Computed values

Hf2ON2 (C2/m) by evGW0 → calculated band gap 3.68 eV
Ca<sub>2</sub>Pd(PO<sub>4</sub>)<sub>2</sub> (C2/m, monoclinic) by DFT-r2SCAN → calculated band gap 2.01 eV
TlCaF<sub>5</sub> (thallium calcium fluoride) (C2/c, monoclinic) by r²SCAN+rVV10 → calculated band gap 3.87 eV
K<sub>5</sub>Ti<sub>2</sub>F<sub>13</sub> (potassium titanium fluoride) (Cm, monoclinic) by DFT-HSE06 → calculated band gap 4.90 eV
CsRbSrSi<sub>4</sub> (cesium rubidium strontium silicide) (P2<sub>1</sub>3, cubic) by DFT-HSE06 → calculated band gap 2.33 eV
BaNiTeO<sub>6</sub> (P312, trigonal) by r²SCAN+U → calculated band gap 1.89 eV
CaV<sub>6</sub>Tc<sub>4</sub>O<sub>24</sub> (calcium vanadium technetium oxide) (R-3, rhombohedral) by DFT-HSE06 → calculated band gap 2.68 eV
BeGeN2 (I-42d) by DFT-HSE06 → calculated band gap 4.46 eV; vs lab value: BeGeN2 (Pmc21): band gap = 4.9 eV (powder, diffuse reflectance)
BiGaTiS<sub>5</sub> (bismuth gallium titanium sulfide) (P2<sub>1</sub>/c, monoclinic) by r²SCAN+rVV10 → calculated band gap 1.18 eV
SrSbS2F (Pnma) by HSE06+D3 → calculated band gap 0.73 eV
GdLuY<sub>2</sub>RuBr<sub>5</sub> (P1, triclinic) by DFT-HSE06 → calculated band gap 0.57 eV
Mn<sub>5</sub>Fe<sub>2</sub>S<sub>8</sub> (manganese iron sulfide) (P2, monoclinic) by DFT-r2SCAN → calculated band gap 0.71 eV
SbI<sub>2</sub>Cl (P2<sub>1</sub>, monoclinic) by DFT-HSE06 → calculated band gap 2.72 eV
lithium hexafluoroantimonate(V) (LiSbF<sub>6</sub>) (R-3, rhombohedral) by DFT-HSE06 → calculated band gap 7.76 eV
Cu5Se3 (P21) by r²SCAN+rVV10 → calculated band gap 0.00 eV
calcium metagermanate (CaGeO<sub>3</sub>) (R-3c, rhombohedral) by DFT-r2SCAN → calculated band gap 2.69 eV
K6Ag6BrF23 (Cm) by an optimally tuned hybrid with spin-orbit coupling → calculated band gap 4.54 eV
Ag2CuSbO4 (Cmmm) by r²SCAN+rVV10 → calculated band gap 0.00 eV
GdZrO₄ (Pbam, No. 55) by DFT-r2SCAN → calculated band gap 4.35 eV
beryllium diphosphide (BeP<sub>2</sub>) (I4<sub>1</sub>/amd, tetragonal) by r²SCAN+rVV10 → calculated band gap 0.00 eV
V<sub>2</sub>MoO<sub>8</sub> (vanadium molybdenum oxide) (P2<sub>1</sub>/m, monoclinic) by DFT-HSE06 → calculated band gap 3.09 eV
zirconium dioxide (ZrO<sub>2</sub>) (Pca2<sub>1</sub>, orthorhombic) by DFT-HSE06 → calculated band gap 5.50 eV; vs lab value: ZrO2 (phase not stated): band gap = 5.6 eV
Ta<sub>3</sub>N<sub>4</sub> (tantalum nitride) (I-43d, cubic) by DFT-r2SCAN → calculated band gap 0.00 eV
LiCoAs (lithium cobalt arsenide) (P4/nmm, tetragonal) by DFT-r2SCAN → calculated band gap 0.00 eV
KCo<sub>2</sub>N<sub>2</sub> (potassium cobalt nitride) (I4/mcm, tetragonal) by DFT-PBEsol → calculated band gap 0.00 eV
NaTlBr<sub>2</sub>F<sub>2</sub> (R-3m, rhombohedral) by DFT-HSE06 → calculated band gap 2.07 eV
Mn<sub>5</sub>Ir<sub>2</sub>Ga intermetallic (P-4m2, tetragonal) by DFT-r2SCAN → calculated band gap 0.00 eV
Sr2PdO3 (Immm) by DFT-HSE06 → calculated band gap 2.05 eV
Ga<sub>2</sub>TiS<sub>5</sub> (gallium titanium sulfide) (P-1, triclinic) by r²SCAN+rVV10 → calculated band gap 0.46 eV
FeCuC (iron copper carbide) (P3m1, trigonal) by DFT-r2SCAN → calculated band gap 0.00 eV
rubidium metaphosphate (RbPO<sub>3</sub>) (P1, triclinic) by an optimally tuned hybrid with spin-orbit coupling → calculated band gap 9.19 eV
SrYPd2Bi3 (Pm) by DFT-r2SCAN → calculated band gap 0.00 eV